{"compound": "Pb2ThO4", "space_group": "I4/mmm, #139", "method": "r2SCAN+rVV10", "bulk elastic modulus [GPa]": 53}
{"compound": "NaTbSe2", "space_group": "R-3m, #166", "method": "r2SCAN+rVV10", "bulk elastic modulus [GPa]": 44}
{"compound": "α-Sr2VO4", "space_group": "I4/mmm", "method": "r2SCAN+rVV10", "bulk elastic modulus [GPa]": 153, "measured": "bulk modulus = 135 GPa (powder, Vinet fit)"}
{"compound": "Hf2Pt3", "space_group": "I4/mmm, #139", "method": "r²SCAN", "bulk elastic modulus [GPa]": 201}